DFT results

ordered NaBr₀.₂I₀.₈ (I4/mmm), Te incorporated on the I sublattice (site 2 of 2), 1-in-12 replacement
functional: HSE06
substitution energy E_sub: 2.44 eV

Ta4Co5 (I4/mmm), (100) surface, 12.0 Å film
functional: MVS
work function: 3.81 eV

M'-type gadolinium tantalate
functional: PBEsol
mean interatomic distance between tantalum and its 6 nearest neighbouring atoms: 2.019 Å

FeNiMn₁₂Pd₂ (Amm2)
functional: PBEsol
remark: doubtful
heat of formation: 0.04 eV per atom

LiBa₂AlS₄ (P2₁/m), Br incorporated on the S sublattice (site 1 of 3), 1-in-16 replacement
functional: SevenNet-0 (machine-learned potential)
substitution energy E_sub: -0.12 eV

PdNi3GeSi (P3m1)
functional: rev-vdW-DF2
D(E) averaged from about 0.4 eV below to about 0.4 eV above EF: 0.508 states/eV per atom

2H-tantalum diselenide
functional: vdW-DF-C09
D(E) averaged from about 0.4 eV below to about 0.4 eV above EF: 0.670 states/eV per atom

CaSc₂In₉ (P4/mmm), neutral interstitial Sc, 24-atom supercell
functional: MS-PBEl
D(E) averaged from about 0.4 eV below to about 0.4 eV above EF: 0.471 states/eV per atom

Co3CuNi (Cm)
functional: HSE12s
mean atomic volume: 12.7 Å³/atom

BeO₂ (beryllium peroxide) (Pa3̄)
functional: HSE06
a: 4.263 Å
density: 3.515 g/cm3
mean nearest-neighbor separation: 1.562 Å
average distance between each O atom and its closest neighbour: 1.436 Å

Zr₂GaN (P6₃/mmc), Nb incorporated on the Zr sublattice, 1-in-16 replacement
functional: HSE06
remark: doubtful
substitution energy E_sub: 0.93 eV

ZrTiAg, thin film exposing the (101) face, about 10 Å thick, with gold in place of the outermost silver
functional: r2SCAN
D(E) averaged from about 0.2 eV below to about 0.2 eV above EF: 0.874 states/eV per atom
spin polarization near EF: 14.63 %
max. atomic spin moment ms: 1.095 μB

WRh₃ (P6₃/mmc), (101̄1) surface, 12.7 Å slab
functional: r2SCAN
work function: 4.61 eV

Ti₄RhBi₂ (C2/c)
functional: PBEsol
remark: doubtful: the average over energy may be far from the value at the Fermi level itself, and can even change the other way
D(E) averaged from about 0.4 eV below to about 0.4 eV above EF: 1.051 states/eV per atom

Sc₃HfAl₈ (P3m1), neutral Sc vacancy (next to 12 Al, 1 Hf and 3 Sc), 36-atom supercell, elemental reference states
functional: PBEsol
E_form: 2.89 eV

Ti₄AuC₂Sb (P6̄m2)
functional: r2SCAN
heat of formation: -0.78 eV per atom

SrAuBi (P6̄m2), (112̄0) surface, 7.2 Å slab
functional: HSE06
D(E) averaged from about 0.2 eV below to about 0.2 eV above EF: 0.188 states/eV per atom

inverse perovskite Ti₃InN, Zn incorporated on the In sublattice, 1-in-8 replacement
functional: r2SCAN
a: 4.169 Å
⟨d⟩ from the doped site to its 12 NNs: 2.900 Å
per-atom volume change ΔV/V0: -0.836 %

BaPbI, neutral I vacancy in a sheet, 24-atom supercell
functional: PBEsol
remark: doubtful
work function: 3.74 eV

Lu₅Ir₂ (C2/c), (0 0 1) surface, 10.4 Å slab
functional: vdW-DF2
remark: doubtful: it includes the strain energy of another functional's geometry
γ_surf: 1.05 J/m2

La₄HfAs₅ (I4), (1 0 0) surface, 18.8 Å slab
functional: PBEsol
γ_surf: 0.99 J/m2

SrNiCuSi (P6̄m2), (112̄0) surface, 6.1 Å slab
functional: HSE06
calculated energy gap: 0.00 eV

HfZr2Ga2 (P4/mbm), (100) surface, 10.8 Å film
functional: r²SCAN+SOC
calculated energy gap: 0.00 eV

LuPO4 (I41/a), neutral Li interstitial, 24-atom cell
functional: HSE06
calculated largest Eg near the Fermi energy: 7.306 eV
calculated energy of the lowest unoccupied state relative to the highest occupied state: 0.160 eV
M_tot per cell: 1 μB
max. atomic spin moment ms: 0.285 μB
observed: undoped LuPO4 (I41/amd): optical gap 8.6 eV (host exciton creation energy)